Simulation summary

DFT (PBEsol) run on rhombohedral Fe3AlN4 (R3m) finished: V/N = 9.5 Å³/atom
HSE06 hybrid DFT run on rhombohedral LiSc2BiO6 (R3), under biaxial strain of -2.25% in the (0001) plane finished: lattice parameter along the a axis = 5.234 Å, unit-cell parameter c = 14.62 Å, density = 5.770 g/cc, average nearest-neighbor distance = 2.032 Å, smallest first-neighbour distance of lithium = 2.032 Å, longest center-to-vertex distance in the Li coordination polyhedron = 2.032 Å
TASK run on tetragonal Ba2Pt2Pd2P3 (I-4m2) finished: electronic DOS in a window of about ±0.2 eV centered on the Fermi energy = 0.355 states/eV per atom
DFT (PBEsol) run on Ti3MnPd4 (P4/mmm) finished: formation energy from the elements = -0.54 eV per atom
N12 run on orthorhombic Pt3GeS4 (Pmm2), cell parameters taken from Ni3GeS4 finished: electronic DOS in a window of about ±0.2 eV centered on the Fermi energy = 0.447 states/eV per atom
WC run on ScAl3N4 (P-43m) finished: computed bandgap = 3.17 eV
HSE12 run on Rh2GaAs (Pmc21) finished: V/N = 15.0 Å³/atom
PET-OMat-S (machine-learned potential) run on trigonal W2RuCo2Si4 (P3m1) finished: GH = 72.32 GPa, aggregate Young's modulus Y (VRH) = 192.2 GPa, C11 = 291.2 GPa, C12 = 142.7 GPa, C13 = 131.1 GPa, C33 = 293.4 GPa
HSE06 hybrid DFT run on orthorhombic Ag2ZnGeS2Se2 (Fmm2), cell parameters taken from Ag2CdGeS2Se2 finished: average nearest-neighbor distance = 2.410 Å, average nearest-neighbor distance at the 4-coordinate Zn site = 2.521 Å
SevenNet-l3i5 (machine-learned potential) run on tetragonal Pd2HfGe2 (I4/mmm) (remark: without LO-TO splitting) finished: highest-frequency Γ mode without LO–TO splitting = 330 1/cm
DFT-LDA run on monoclinic ScB3N4 (Cm) (remark: doubtful: it includes the strain energy of another functional's geometry) finished: formation energy from the elements = -1.43 eV per atom
DFT (PBEsol) run on tetragonal Sr2PtCd3Ga4 (P-4m2) finished: electronic DOS in a window of about ±0.2 eV centered on the Fermi energy = 0.452 states/eV per atom
PBEsol+SOC run on tetragonal PtPd3Fe4 (I4/mmm), AFM, alternating (001) planes finished: net spin moment = 0.00 μB per atom
DFT (PBEsol) run on tetragonal Y3ZrRh4 (P4/mmm) (remark: doubtful: the k-mesh, or the interpolation on it, may be too coarse) finished: electronic DOS in a window of about ±0.2 eV centered on the Fermi energy = 0.517 states/eV per atom
DFT (PBEsol) run on cubic NaSrHfNbO6 (F-43m) finished: V/N = 13.1 Å³/atom
WC run on orthorhombic Zn2AlNO2 (Cmc21) finished: computed lowest direct bandgap = 1.779 eV
DFT (PBEsol) run on 3C-SiC, under biaxial strain of -1% in the (111) plane finished: V/N = 10.1 Å³/atom [expt.: unstrained SiC (F-43m): volume = 10.35 Å³/atom (diffraction)]
HISS run on La4Al2O (I4/mmm), +3.6% shear strain between [110] and [001] finished: computed bandgap = 0.00 eV
vdW-DF run on hexagonal N (P63/mmc) finished: V/N = 20.4 Å³/atom
SCAN+rVV10 run on Nb4Pt3Rh (Pmmm) finished: electronic DOS in a window of about ±0.2 eV centered on the Fermi energy = 0.561 states/eV per atom
HSE06 hybrid DFT run on hcp Al (P63/mmc) (remark: doubtful: the k-mesh, or the interpolation on it, may be too coarse) finished: V/N = 16.4 Å³/atom [expt.: Al (Fm-3m): volume = 16.41 Å³/atom (diffraction)]
r2SCAN meta-GGA run on rhombohedral Rb2K2CdBi2 (R-3m), +2% (10-10) biaxial strain, out-of-plane dimension fixed finished: computed bandgap = 0.60 eV
MACE-MPA-0 (machine-learned potential) run on tetragonal NiW8 (I4/mmm) finished: formation energy from the elements = 0.12 eV per atom
DD-r2SCANH run on hexagonal Na3Ba3As2Bi (P-62m) finished: computed bandgap = 1.58 eV
vdW-DF-C09 run on orthorhombic Ni3PtAg5 (Imm2), AFM, alternating (100) planes (remark: doubtful: a label or description may not fit the structure that was computed) finished: net spin moment = 0.00 μB per atom
vdW-DF-cx run on rhombohedral ordered In0.25Ga0.75Ni (R-3m) (remark: doubtful: it includes the strain energy of another functional's geometry) finished: formation energy from the elements = -0.26 eV per atom
MACE-MPA-0 (machine-learned potential) run on monoclinic Ti3Nb2V2 (C2/m) finished: formation energy from the elements = 0.04 eV per atom
r2SCAN meta-GGA run on orthorhombic InGa4AlSb6 (Pmm2) finished: lowest photon energy hν with α ≥ 10 μm⁻¹ = 1.619 eV, reflectivity at 589 nm = 42.79 %, n(589 nm) = 4.390, 589 nm extinction coefficient = 1.282, n(193 nm) = 0.796, 193 nm extinction coefficient = 2.314
r2SCAN meta-GGA run on Ti4CrAlN2 (P-6m2) (remark: doubtful) finished: formation energy from the elements = -1.10 eV per atom
GAM run on Sr2CuZn2Sb3 (P63/mmc), at 1 GPa finished: computed bandgap = 0.00 eV
WC run on cubic LiHfIrGe (F-43m) finished: formation energy from the elements = -0.75 eV per atom
PBEsol+DMFT run on CoPd2NiSi4 (Pm) finished: highest long-lived on-site d-electron moment in the paramagnetic (PM) phase = 0.084 Bohr magnetons, largest instantaneous d-electron local moment = 1.329 Bohr magnetons, quasiparticle mass enhancement factor m*/mb = 1.137